* GaB2N2P (P3m1): DFT-LDA computed minimum vertical band gap 0.458 eV
* Ca2ZnSeO6 (R3, rhombohedral), with the lattice vectors of Ca2ZnWO6: DFT-LDA computed minimum vertical band gap 1.227 eV
* CdIn4Sb4S (R3m, rhombohedral): HSE06 hybrid DFT computed minimum vertical band gap 0.250 eV
* Rb2Au2SeS5 (C2, monoclinic): BLYP computed minimum vertical band gap 1.651 eV
* C12H6Te6 (C2/c, monoclinic): rVV10 computed minimum vertical band gap 0.883 eV
* strontium calcium molybdenum nitride (SrCa2MoN4) (Pmn2_1, orthorhombic), P = 2 GPa: DFT (PBEsol) computed minimum vertical band gap 2.686 eV
* Li2Ta2SeTe3 (P3m1, trigonal), P = 1 GPa: r2SCAN0 computed minimum vertical band gap 1.938 eV
* Cs2NaSbF6 (Fm-3m, cubic): HSE06 hybrid DFT computed minimum vertical band gap 5.640 eV, optical transition energy (median) 13.25 eV
* ZrO2 (Pbcn): DD-RSH-CAM computed minimum vertical band gap 7.012 eV [experiment: ZrO2 (monoclinic, P21/c): smallest direct gap 5.3 eV (electron energy loss spectroscopy)]
* Ge2H6O2Se (Cmcm, orthorhombic): PBEsol+D3 computed minimum vertical band gap 2.603 eV
* Sr4Sb2S (I4/mmm, tetragonal): DFT (PBEsol) computed minimum vertical band gap 0.881 eV
* scandium aluminum gallium nitride (ScAl2Ga2N5) (I-4m2, tetragonal), +0.5% (001) biaxial strain: HSE06 hybrid DFT computed minimum vertical band gap 3.712 eV, elastic strain energy 0.437 meV/atom, direction-averaged in-plane stress σip (positive for tension) 1.252 GPa